HNiOF [R3m] (spins parallel) was studied in AM05, where its largest atomic spin magnetic moment equals 1.572 Bohr magnetons.
Within DFT-LDA, vanadium disulfide [Pa3̄] (remark: doubtful: this method may have relaxed the cell to another structure than the given one) is found to have a largest atomic spin magnetic moment of 1.230 Bohr magnetons, a relative energy (octahedral 1T polymorph taken as zero) of 290.4 meV atom⁻¹, a shear modulus (VRH average) of 50.37 GPa and an E_Hill of 134.5 GPa.
Within r²SCAN, Fr₂NiF₅ [P4/mmm] (on the lattice of Fr2PdF5) is found to have a largest atomic spin magnetic moment of 0.935 Bohr magnetons.
Within r²SCAN+rVV10, NiC₂N₂SeS [Cm] (spins up-up-down) is found to have a largest atomic spin magnetic moment of 1.428 Bohr magnetons.
Within WC, H₄CrO₂Cl₂ [C2/m] (spins up-up-down) is found to have a largest atomic spin magnetic moment of 2.984 Bohr magnetons and a ΔE relative to the FM-initialised state of -12.83 meV per Cr atom.
Within HSE, LaMnOTe2 [C2/m] is found to have a largest atomic spin magnetic moment of 4.372 Bohr magnetons.
Within MS0, CsRbCdNiF₆ [F4̄3m] (spins ferromagnetic) is found to have a largest atomic spin magnetic moment of 1.780 Bohr magnetons.
Cs3MnCl5 [I4/mcm] was studied in mTASK, where its largest atomic spin magnetic moment equals 4.600 Bohr magnetons.
Within HLE17, CrSCl [P3m1] (at 2 GPa) is found to have a largest atomic spin magnetic moment of 3.352 Bohr magnetons.
Within GGA-PBEsol, Tl₂VI₅Br [I4mm] is found to have a largest atomic spin magnetic moment of 1.230 Bohr magnetons.
In the lab, LaFeO3 (Pnma) shows an ordered moment of 4.65 μB (for Fe, 43 K, neutron powder diffraction). Within r²SCAN, lanthanum ferrite [R3̄c] (spins up-down-up-down) is found to have a largest atomic spin magnetic moment of 3.807 Bohr magnetons.
BaCoC₂O₆ [R3̄m] (spins alternating (10-11) planes) was studied in r²SCAN+rVV10, where its largest atomic spin magnetic moment equals 2.656 Bohr magnetons.
Within M05, SrMg₂NiF₈ [P2/m] (spins up-up-down) is found to have a largest atomic spin magnetic moment of 1.775 Bohr magnetons.
Within r²SCAN+SOC, C14H8Fe2N6O4S4 [P-1] (at 8 GPa) is found to have a largest atomic spin magnetic moment of 2.608 Bohr magnetons and a maximum absolute m_orb over all atomic sites of 0.019 Bohr magnetons.
chromium diarsenide [Pnn2] (at 7.5 GPa) was studied in r²SCAN, where its largest atomic spin magnetic moment equals 2.631 Bohr magnetons.
FeGaI₆ [Cm] (at 0.5 GPa) was studied in HSE06+D3, where its largest atomic spin magnetic moment equals 3.819 Bohr magnetons.
TiMnCrO₆ [P312] (+3.6% shear strain between [0001] and [1-100]) was studied in HSE (remark: not the ground state), where its largest atomic spin magnetic moment equals 2.910 Bohr magnetons.
Nb₂TiVO₈ [Cmmm] was studied in HSE, where its largest atomic spin magnetic moment equals 1.651 Bohr magnetons.
When HgCr2O4 (Fd-3m) is measured, the ordered moment is 1.74 μB (for Cr, assuming a single magnetic phase, at a low temperature, by neutron diffraction, on a polycrystal). mercury chromite [I4₁/amd] (-1% biaxial strain in the (100) plane) was studied in DFT-LDA, where its largest atomic spin magnetic moment equals 2.953 Bohr magnetons.
Within optB88-vdW, PbVO3 [P21/m] (spins alternating (010) planes) is found to have a largest atomic spin magnetic moment of 0.901 Bohr magnetons.
Within DFT-LDA, VBr₂I [Ama2] (spins up-up-down-down) is found to have a largest atomic spin magnetic moment of 1.625 Bohr magnetons and an E − E(FM start) of 14.98 meV per V atom.
copper molybdate [Cmcm] (+0.8% uniaxial strain along [100]) was studied in HSE03, where its largest atomic spin magnetic moment equals 0.767 Bohr magnetons.
TiMnO4 [P21/c] (+2% biaxial strain in the (001) plane, other dimensions held) was studied in GGA-PBEsol, where its largest atomic spin magnetic moment equals 2.313 Bohr magnetons, its ΔE vs. the undeformed cell equals 12.08 meV atom⁻¹ and its mean in-plane stress (negative in compression) equals 9.605 GPa.
Within SCAN+rVV10, Sr₂Cu₂Cr₂TeS₅ [Pm] (on the lattice of Ba2Cu2Cr2TeS5) is found to have a largest atomic spin magnetic moment of 3.106 Bohr magnetons.
Within WC, BaCrPO6 [P312] is found to have a largest atomic spin magnetic moment of 1.022 Bohr magnetons.
TiBi₂FeO₆ [R3] was studied in HSE, where its largest atomic spin magnetic moment equals 3.546 Bohr magnetons.
Within r²SCAN, Cs₅CoSO₂ [P4/mmm] is found to have a largest atomic spin magnetic moment of 1.859 Bohr magnetons.
RbPuCO₅ [P6₃/mmc] was studied in LDA+U (remark: doubtful: it relaxed to a cell whose proportions differ from the given one's by over 8%), where its largest atomic spin magnetic moment equals 2.359 Bohr magnetons.
Within HSE, TiAlSe3 [Pnma] is found to have a largest atomic spin magnetic moment of 0.920 Bohr magnetons.
Within DFT-LDA, a sheet of NiCl2 is found to have a largest atomic spin magnetic moment of 1.355 Bohr magnetons.
Rb₂FeSe₂O₆ [R3̄m] (on the lattice of K2FeSe2O6) was studied in OFR2, where its largest atomic spin magnetic moment equals 3.566 Bohr magnetons.
trirutile copper(II) tantalate was studied in WC, where its largest atomic spin magnetic moment equals 0.592 Bohr magnetons.